monoclinic Ti(H2PO4)(PO4) (titanium phosphate dihydrogen phosphate) (P21/c, No. 14) by r²SCAN+rVV10 → oxygen 2p occupation number per atom 5.0, occupied O 2p band center relative to the valence band maximum -3.15 eV
CaCu5-type GdCo5 by DFT-r2SCAN → d ln M/d ln V 0.37, bulk modulus −V(∂P/∂V) 143 GPa
monoclinic Cr2NiIr2 (C2/m, No. 12) by DFT-r2SCAN → plasma energy 3.00 eV, rms electron group velocity at E_F 2.48 ×10⁵ m/s, figure of merit ρ_0λ 14.9 ×10⁻¹⁶ Ω m², minimum unscreened plasma frequency 2.61 eV, ω_p,max 3.34 eV, ρλ product along the best axis 12.0 ×10⁻¹⁶ Ω m²
trigonal Tl3Mg2MnCl9 (P-3m1, No. 164) by r²SCAN+U+rVV10 → principal component of the electric field gradient at the magnesium site 0.007 ×10²¹ V/m², magnesium electric field gradient (EFG) asymmetry parameter 0.27, absolute value of the nuclear quadrupole coupling constant of magnesium 0.032 MHz, highest nuclear quadrupole resonance frequency of magnesium 0.009 MHz, principal component of the electric field gradient at the manganese site -0.052 ×10²¹ V/m², manganese electric field gradient (EFG) asymmetry parameter 0.02
orthorhombic Cs2CrBr2Cl2 (Cmce, No. 64) by DFT-HSE06 → computed band gap 3.2 eV
monoclinic TlPuO4 (P21/c, No. 14) by DFT-r2SCAN → mean atomic volume 17 Å3/atom
cubic Ca3Zn3Te2O12 (Ia-3d, No. 230) by DFT-r2SCAN → ΔE_hull 0.0 meV/atom, E_coh 4.57 eV per atom, ρ_calc 5.10 g/cc, DFT+SOC formation energy -2.098 eV per atom
tetragonal Ni2RuInB (P4/mmm, No. 123) by DFT-r2SCAN → imaginary dielectric function ε_2 (interband only) at 3 eV 9.0, imaginary dielectric function ε_2 (interband only) at 5 eV 7.8
orthorhombic (H3O)Fe(AsF6)2F (Pnma, No. 62) by r²SCAN+U+rVV10 → H–O nearest-neighbor distance 0.98 Å, H–F nearest-neighbor distance 1.63 Å, As–F nearest-neighbor distance 1.71 Å, Fe–F nearest-neighbor distance 1.91 Å
triclinic FePd8Au3 (P-1, No. 2) by DFT-r2SCAN → mean Fe Bader volume 10.9 Å3, mean Pd Bader volume 15.3 Å3, mean Au Bader volume 17.2 Å3
monoclinic K2Cd2OSe2 (C2/m, No. 12) by r²SCAN+rVV10 → average electron effective mass 0.24 mₑ
tetragonal Y3HfPd12 (P4/mmm, No. 123) by DFT-r2SCAN → mean atomic volume 17 Å3/atom
tetragonal USbSe (P4/nmm, No. 129) by r²SCAN+rVV10 → saturation magnetic polarisation J_s 0.42 T, DOS spin polarization at E_F 74 % [measured: saturation moment per atom = 0.56 μB (5 K, spontaneous moment from easy-axis magnetisation)]
GaCr3S5 (P1) by DFT-r2SCAN → stiffness coefficient c24 8.0 GPa, stiffness coefficient c25 1.0 GPa, stiffness coefficient c26 1.1 GPa, stiffness coefficient c34 7.7 GPa, stiffness coefficient c35 0.8 GPa, stiffness coefficient c36 -0.5 GPa
BiMgRh2O6 (R3) by DFT-HSE06 → computed band gap 0.2 eV
rhombohedral Y2NiCoO6 (R-3, No. 148) by r²SCAN+U → formation enthalpy -2.5 eV per atom
tetragonal In2SnGeBr6 (P4mm, No. 99) by r²SCAN+rVV10 shifted to the HSE06 gap → long-wavelength index of refraction 2.58, high-frequency dielectric constant 6.67, refractive index at 589 nm 2.91, zero-frequency electronic birefringence Δn(0) 0.196, birefringence at 589 nm 0.137, threshold energy for direct absorption of 1 per micrometer 1.04 eV
orthorhombic Sr2Ag3Au (Fmmm, No. 69) by DFT-r2SCAN → L* 81, CIELAB a* -2, CIE b* 0.00, chroma in the CIE L*a*b* colour space 2
rhombohedral AgCrTe2 (R3m, No. 160) by r²SCAN+rVV10 → average electron effective mass 1.20 mₑ
monoclinic Mn2Nb3VO12 (Pc, No. 7) by r²SCAN+U → ΔE_hull 8 meV/atom, ρ_calc 5.09 g/cc
tetragonal Ti8PdSi2Bi4 (I-42m, No. 121) by DFT-r2SCAN → magnetic moment 0.0 μ_B/atom
monoclinic C15H15F3O (P21, No. 4) by r²SCAN+rVV10 → m_e* (DOS) 8.8 mₑ, effective density of states for electrons at T = 300 K 6.5e+20 cm^-3, ΔE to next CB 0.00 eV, hole effective mass 16 mₑ, effective hole mass for density of states calculations 17 mₑ, valence-band effective DOS at 300 K 1.8e+21 cm^-3
Sc4GaN3 (P63/mmc) by DFT-HSE06 → computed band gap 0.0 eV
Ag4Mn3O8 (R32) by DFT-HSE06 → computed band gap 2.0 eV